MnGe (manganese monogermanide) (space group No. 198), at p = 5 GPa by CHGNet 0.3.0 (machine-learned potential) → lowest optical phonon at the zone centre (negative if imaginary) 98.23 cm⁻¹
AlScIn2N4 (aluminum scandium indium nitride) (space group No. 12) by PBEsol (remark: without LO-TO splitting) → highest zone-center phonon 618 cm⁻¹
MoNi2 (space group P6/mmm) by r²SCAN+rVV10 → formation energy -0.02 eV per atom
LiNO3 (lithium nitrate) (space group No. 167) by HSE06 → computed band gap 5.24 eV
MgAu2F8 (magnesium gold fluoride) (space group No. 12) by SevenNet-l3i5+D3(BJ) (machine-learned potential) (remark: doubtful: the cell is unstable against strain in DFT) → bulk modulus 32 GPa
K2S2O5 (space group No. 11) by PBEsol → volume 17.7 Å³ per atom; vs observed: volume 17.50 Å³/atom (diffraction)
Ti-W-Cu compound Ti2WCu (space group No. 225) by HSE06 → computed band gap 0.00 eV
Ti-Ru-Al compound Ti5Ru4Al (space group No. 123) by LDA (remark: doubtful: it includes the strain energy of another functional's geometry) → formation energy -0.64 eV per atom
Ti-Zn-Sn compound Ti6ZnSn2 (space group No. 189) by PET-MAD-S 1.6 (machine-learned potential) (remark: doubtful: it relaxed to a cell whose proportions differ from the given one's by over 8%) → shear modulus (Hill average) 35.51 GPa, Young's modulus (Hill average) 95.74 GPa, elastic constant C11 186.8 GPa, elastic constant C12 71.46 GPa, elastic constant C13 107.5 GPa, elastic constant C33 99.13 GPa
Ba-Ag-Al compound BaAgAl2 (space group No. 166) by r2SCAN → formation energy -0.24 eV per atom
HgZnC4N4S4 (space group No. 82) by DD-r²SCANH → computed band gap 4.88 eV
Sr5CaO6 (strontium calcium oxide) (space group No. 12) by LDA → computed band gap 3.13 eV
W-Pt compound WPt2 (space group No. 139) by HSE06 → computed band gap 0.00 eV
Y-Au-Tl compound YAu2Tl (space group No. 225) by LDA → density of states within about 0.2 eV of the Fermi level 0.395 states/eV per atom, mean Fermi velocity 8.992 10⁵ m/s
Rh-Cu-Al compound Rh3CuAl4 (space group No. 123) by PBEsol → formation energy -0.88 eV per atom
CdHg2ZnTe4 (space group P3m1) by r2SCAN → lattice constant a 4.550 Å, lattice constant c 15.03 Å, density 6.713 g/cm³, mean distance to the nearest neighbour 2.772 Å
PtCuAsS2 (space group No. 36) by r2SCAN → formation energy -0.50 eV per atom
SiGeN2O (space group P1) by PBEsol → volume 12.3 Å³ per atom
Sr2PtAl (space group Amm2) by r2SCAN → formation energy -0.66 eV per atom
CaTaO3 (calcium tantalum oxide) (space group No. 161) by r2SCAN → volume 12.3 Å³ per atom
Cs2MgH4 (cesium magnesium hydride) (space group No. 139) by r2SCAN → lattice constant a 4.292 Å, lattice constant c 14.85 Å, density 3.571 g/cm³, mean distance to the nearest neighbour 2.313 Å, shortest distance from Mg to its first shell of neighbours 1.938 Å, longest distance from Mg to its first shell of neighbours 2.146 Å; vs observed: a = 4.326, c = 14.76 Å (X-ray and neutron powder diffraction at ambient conditions)
RbC2N2Br (space group No. 12), -2.25% biaxial strain parallel to (001), zero out-of-plane strain by PBEsol (remark: without LO-TO splitting) → highest zone-center phonon 2143 cm⁻¹
InGaAlN3 (space group P3m1), -3% biaxial strain in the (11-20) plane by r2SCAN → computed band gap 1.29 eV
HfV2S3Se3 (space group No. 156) by r²SCAN+D3(BJ) → volume 20.6 Å³ per atom